First-principles data

Formula  Space group  System  Method  Computed smallest direct gap [eV]  measured
rutile-type ZrO2  P42/mnm  +2.4% biaxial strain in the (001) plane  DFT-HSE06  5.203  unstrained ZrO2 (monoclinic, P21/c): smallest direct gap = 5.3 eV (electron energy loss spectroscopy)